Computed values

Ba2GaTe4 (space group No. 11); PET-OMat-S (machine-learned potential); V/N: 38 Å3/atom
Ca2CdSnN (space group No. 123); r²SCAN+D3(BJ); ΔEf: -0.6 eV atom⁻¹
Ba4S3O (space group C2/m); r2SCAN; mean distance between the barium site and the 6 closest atoms: 3.095 angstrom
AlGa3S2Se4 (space group No. 8); MACE-MPA-0 (machine-learned potential); V/N: 29 Å3/atom
Au2AgSn3In2 (space group No. 115); r2SCAN; V/N: 22 Å3/atom
Rb2CuF5 (space group No. 123); HSE06 (remark: not the ground state); G_VRH: 14.66 GPa; Young's modulus (Voigt–Reuss–Hill average): 36.91 GPa; C11: 42.10 GPa; C12: 6.18 GPa; C13: 14.09 GPa; C33: 98.31 GPa
ordered Zn0.5Cd0.5At2 (space group No. 17); r²SCAN+D3(BJ); V/N: 42 Å3/atom
Mo2ZnC (space group P-6m2); PBEsol (remark: without LO-TO splitting); top zone-centre optical mode: 659 cm⁻¹
Ba2HfS2Se2 (space group No. 139); PBEsol; ΔEf: -1.9 eV atom⁻¹
chalcopyrite copper aluminum disulfide, under biaxial strain of -1.5% in the (110) plane; PBEsol; V/N: 18 Å3/atom; vs lab value: unstrained CuAlS2 (I-42d): volume 18.57 Å³/atom (diffraction)
MgHfCuZn (space group No. 44); r2SCAN; D(E) averaged from about 0.4 eV below to about 0.4 eV above EF: 0.344 states/eV per atom
HfTiNi2W2 (space group No. 44); HSE03; theoretical bandgap energy: 0.0 eV
Zr5NbC2N4 (space group No. 38); r²SCAN+SOC (remark: doubtful: it includes the strain energy of another functional's geometry); ΔEf: -1.1 eV atom⁻¹
Hg4S2SeTe (space group No. 160); r2SCAN; crystallographic density Dx: 7.642 g/cm³; average nearest-neighbor distance: 2.623 angstrom; lattice parameter a: 4.347 angstrom; c-axis lattice parameter: 42.75 angstrom; mean distance between the mercury site and the 4 closest atoms: 2.669 angstrom
Al7P2Sb5 (space group No. 160); HSE06; theoretical bandgap energy: 0.9 eV
ordered Cd0.75Zn0.25O (space group No. 215), under biaxial strain of +0.5% in the (110) plane; r²SCAN+D3(BJ)-ATM; V/N: 15 Å3/atom